First-principles data

compound & space group & case & functional & result & measured \\
\hline
Sr2Ga2Bi & Cmmm & - & DFT-HSE06 & DOS near E$_F$ (about ±0.2 eV) 0.429 states/eV per atom & - \\
wurtzite-derived Zn$_2$PN$_3$ & - & uniaxial [100] strain of +2.4%, laterally clamped & DFT-r2SCAN & effective mass of electrons 0.32 mₑ & - \\
triclinic Hg$_2$SnGeBi$_3$P & P1 & - & DFT-r2SCAN & volume 32.5 Å3/atom & - \\
rhombohedral Zn$_4$Se$_3$ & R$\bar{3}$m & - & r²SCAN+D3(BJ) & E$_{form}$ -0.30 eV atom⁻¹ & - \\
corundum-type Mg$_4$Ta$_2$O$_9$ & P$\bar{3}$c1 & (11$\bar{2}$0) plane strained biaxially by +2% & SevenNet-l3i5 (machine-learned potential) & volume 11.4 Å3/atom & unstrained Mg4Ta2O9 (P-3c1): volume = 10.82 Å³/atom (diffraction) \\
trigonal LiSmPd$_2$P$_2$ & P$\bar{3}$m1 & - & r²SCAN+SOC & calculated energy band gap 0.00 eV & - \\
cubic SiO$_2$ & Fd$\bar{3}$m & - & non-SCC DFTB (tight binding) & volume 16.2 Å3/atom & volume = 15.04 Å³/atom (diffraction) \\
Ni9GeSb2 & P4/mmm & -2% uniaxial strain along [001] & DFT-r2SCAN & calculated energy band gap 0.00 eV & - \\